According to PBEsol, trigonal ordered Sn$_{0.25}$Si$_{0.75}$ (P3m1, trigonal) has a Voigt–Reuss–Hill shear modulus of 41.16 GPa, a Young's modulus (Voigt–Reuss–Hill average) of 104.1 GPa, a c$_{11}$ of 128.5 GPa, a c$_{12}$ of 52.52 GPa, a c$_{13}$ of 32.85 GPa and a c$_{33}$ of 169.1 GPa.
At the LDA level, the (010) surface of NiSi (Pmmn) (9.8 Å film) shows an average DOS within approximately ±0.2 eV of the Fermi level of 0.363 states/eV per atom.
According to HSE06, a (100) film of GeTe (about 12 Å thick) has a theoretical lowest direct bandgap of 0.743 eV.
According to PET-OMat-S (machine-learned potential), a Sn$_\text{P}$ center in β-trilithium phosphate (sublattice concentration 1/4) has an energy of substitution of 7.0 eV.
According to PBE+D4, the (001) facet of orthorhombic AlCu (Pmmn, orthorhombic) (thickness t = 15.5 Å) has an average DOS within approximately ±0.2 eV of the Fermi level of 0.356 states/eV per atom.
At the PBE+D3(BJ) level, AuCl (I41/amd) shows a static dielectric constant κ of 6.
According to LDA, the (001) facet of MnP-type nickel monogermanide (thickness t = 8.6 Å) (remark: doubtful: it includes the strain energy of another functional's geometry) has a surface formation energy of 1.9 J m-2.
At the PBE level, the (010) facet of orthorhombic Hf$_{2}$TiC$_{3}$ (Cmmm, orthorhombic) (thickness t = 6.8 Å) shows a theoretical band gap of 0.0 eV.
At the r2SCAN level, the (10$\bar{1}$0) facet of rhombohedral caesium dichloroiodide (CsICl$_{2}$) (R$\bar{3}$m, rhombohedral) (thickness t = 3.6 Å) shows a surface formation energy of 0.1 J m-2.
At the rev-vdW-DF2 level, a neutral S vacancy defect (site 2 of 4) in Mo3ReS8 (No. 25) (relative to the pure elements, supercell of 24 atoms) shows an energy of formation of 1.8 eV.
According to PBE, defect chalcopyrite zinc aluminum selenide has a length of lattice vector a of 5.630 angstrom and a unit-cell parameter c of 10.99 angstrom. Experiment gives it a = 5.503, c = 10.9 Å (diffraction).
According to SevenNet-l3i5 (machine-learned potential), rhombohedral Ta$_{5}$NbFe$_{7}$ (R3m, rhombohedral) has a Voigt–Reuss–Hill shear modulus of 72.45 GPa, a Young's modulus (Voigt–Reuss–Hill average) of 195.1 GPa, a max. Γ phonon freq. (computed cell) of 320.4 cm⁻¹, an E$_{mix}$ (ref. Ta$_{6}$Fe$_{7}$ and Nb$_{6}$Fe$_{7}$, both R$\bar{3}$m) of -5.219 meV/atom, a Poisson's ratio (Hill) of 0.347 and a longitudinal wave speed c$_{L}$ in a polycrystal of 4.945 km/s.
At the r2SCAN level, a neutral V$_\text{Al}$ center (site 2 of 6) in monoclinic ordered AlP$_{0.5}$As$_{0.5}$ (Pm, monoclinic) (vs. pure elements, 24 atoms/cell) (remark: doubtful: the cell, or its vacuum, may be too small for this result) shows an energy of formation of 3.9 eV.
According to optB88-vdW, a P$_\text{S}$ center (site 4 of 4) in hexagonal Mo$_{3}$NbS$_{8}$ (P$\bar{6}$m2, hexagonal) (12.5% P substitution) (remark: doubtful) has an average DOS within approximately ±0.4 eV of the Fermi level of 0.381 states/eV per atom.
According to HSEsol, a Cl$_\text{S}$ center (site 3 of 4) in trigonal HfSnS$_{4}$ (P3m1, trigonal) (sublattice concentration 1/16) (remark: doubtful) has a cell spin magnetic moment of 0.500 μB and a maximum atom-resolved spin moment of 0.064 μB.
According to r2SCAN, VRh2Sn (I4/mmm) has a magnetic moment of 0.4 μB/atom.